Crystal & Space group & Case & Theory & Remark & Result & lab value \\
\hline
Pt$_{7}$Pd & Fm-3m & biaxial ε$_{∥}$ = +0.75%, (001) plane & GFN1-xTB (tight binding) & - & elastic strain energy 0.291 meV/atom; average in-plane stress (tensile positive) 0.348 GPa & - \\
LiIn$_{5}$S$_{4}$Se$_{4}$ & P-42m & - & OFR2 & - & orientationally averaged effective hole mass (harmonic average) 0.464 m₀ & - \\
UCoSb & F-43m & - & r2SCAN & doubtful & magnetic moment per atom 0.67 μ_B/atom & - \\
FeSi-type cobalt monogermanide & - & biaxial ε$_{∥}$ = -2.4%, (001) plane & vdW-DF2 & - & mean atomic volume 13.9 A^3/atom & - \\
PdPbI$_{6}$ & R-3m & (0001) in-plane biaxial strain of +1.5%, no out-of-plane cell relaxation & r²SCAN-L & - & elastic strain energy 0.927 meV/atom; average in-plane stress (tensile positive) 0.263 GPa & - \\
MnPt$_{7}$ & I4/mmm & - & OFR2 & - & magnetic moment per atom 0.57 μ_B/atom & - \\
CSe2 & Cmce & - & HSE06+D3 & - & mean atomic volume 32.9 A^3/atom & - \\
C$_{7}$H$_{6}$N$_{2}$ & P2$_{1}$ & pressure: 1 GPa & r²SCAN+D3(BJ) & - & calculated minimum direct band gap 3.604 eV & - \\
Cs$_{2}$NaFeF$_{6}$ & Fm-3m & - & r2SCAN & - & magnetic moment per atom 0.50 μ_B/atom & - \\
Ag$_{2}$ZnSiS$_{4}$ & Pc & - & HSE06 & - & m$_{e}$* 0.23 m₀ & - \\
Ti$_{4}$CrMoNi$_{2}$ & P4/mmm & - & PBEsol & - & K$_{0}$ 177 GPa & - \\
SrPb$_{2}$Te$_{3}$ & P-3m1 & - & PET-OMat-S (machine-learned potential) & - & mean atomic volume 36.5 A^3/atom & - \\
Si5S6 & C2/m & - & r2SCAN & - & density 2.771 g cm⁻³; mean nearest-neighbor separation 2.344 Å; lattice parameter a 6.226 Å; b lattice parameter 10.75 Å; lattice parameter c 6.263 Å; ∠(a, c) of the conventional cell 108.0 ° & - \\
Cd$_{2}$Hg$_{3}$Se$_{5}$ & R3m & - & r2SCAN & - & density 6.904 g cm⁻³; mean nearest-neighbor separation 2.669 Å; lattice parameter a 4.368 Å; lattice parameter c 53.34 Å; avg. NN distance at the Se site (4 neighbors) 2.672 Å & - \\
Pt$_{4}$Ag$_{3}$ & R3 & - & r2SCAN & - & E$_{f}$ 0.00 eV per atom & - \\
Mo$_{3}$Pt$_{5}$ & P4/mmm & - & HSE06 & - & electronic DOS in a window of about ±0.2 eV centered on the Fermi energy 0.484 states/eV per atom & - \\
HfRu$_{5}$Si$_{4}$ & P4/mmm & - & HISS & - & electronic DOS in a window of about ±0.2 eV centered on the Fermi energy 0.226 states/eV per atom & - \\
SrMgGe4 & P6/mmm & - & vdW-DF-cx & - & calculated band-gap energy 0.00 eV & - \\
monoclinic iron(III) niobate & P2/c & biaxial ε$_{∥}$ = -1%, (001) plane & MACE-MPA-0 (machine-learned potential) & - & elastic strain energy 2.005 meV/atom; average in-plane stress (tensile positive) -2.880 GPa & - \\
BaMg4GeSi2 & P4/mmm & - & SevenNet-0 (machine-learned potential) & - & mean atomic volume 23.4 A^3/atom & - \\
MgCuAgI$_{4}$ & Aem2 & - & PET-OMat-S (machine-learned potential) & - & VRH shear modulus G 6.71 GPa; aggregate Young's modulus Y (VRH) 17.36 GPa; highest phonon frequency at q = 0 for the cell used in the calculation 249.0 cm-1; energy relative to the I-4 ordering 2.739 meV/atom; ν$_{VRH}$ 0.294; aggregate compressional wave velocity V$_{P}$ 2.236 km/s & - \\
Mg$_{2}$SnS$_{4}$ & Fd-3m & - & MACE-MPA-0 (machine-learned potential) & - & VRH shear modulus G 28.09 GPa; aggregate Young's modulus Y (VRH) 73.44 GPa; elastic modulus C$_{11}$ 89.61 GPa; elastic modulus C$_{12}$ 50.49 GPa; elastic modulus C$_{44}$ 35.79 GPa; ν$_{VRH}$ 0.307 & - \\
hafnium titanate & P-42$_{1}$m & biaxial ε$_{∥}$ = +1.6%, (001) plane & PBEsol & - & (001) out-of-plane strain -0.922 % & - \\
tetradymite-type Bi2Te2Se & R-3m & +1.5% uniaxial strain along [11-20] & LDA & doubtful: the gap is so narrow that the bands may be crossed or inverted & calculated minimum direct band gap 0.112 eV & unstrained Bi2Te2Se (kawazulite, rhombohedral tetradymite-type, R-3m): band gap 0.3 eV (single crystal, 295 K, infrared reflectance with Kramers-Kronig analysis) \\
Li2MoS4 & I-42m & - & vdW-DF2 & - & orientationally averaged effective hole mass (harmonic average) 1.625 m₀ & - \\
MgB$_{2}$GeN$_{4}$ & I-42m & - & DD-r²SCANH & - & calculated band-gap energy 5.10 eV & - \\
ZrTi2Mo & P4/mmm & - & MS1 & - & E$_{f}$ -0.02 eV per atom & - \\
Sc$_{4}$ZrLi$_{5}$ & P4/mmm & - & PET-OMAD-S (machine-learned potential) & - & VRH shear modulus G 15.57 GPa; aggregate Young's modulus Y (VRH) 41.25 GPa; elastic modulus C$_{11}$ 46.86 GPa; elastic modulus C$_{12}$ 35.31 GPa; elastic modulus C$_{13}$ 35.18 GPa; elastic modulus C$_{33}$ 48.10 GPa & - \\
AuNbN$_{2}$ & R-3m & - & PBEsol & - & E$_{f}$ -0.42 eV per atom & - \\
Na3MoO4 & I-42m & - & TM & doubtful: it includes the strain energy of another functional's geometry & E$_{f}$ -1.82 eV per atom & - \\
yttrium oxybromide & R-3m & - & r²SCAN+D3(BJ) & - & calculated band-gap energy 4.12 eV & - \\
LaGaB$_{2}$O$_{6}$ & R-3 & using the YGaB$_{2}$O$_{6}$ cell parameters & TASK & - & calculated minimum direct band gap 6.662 eV & - \\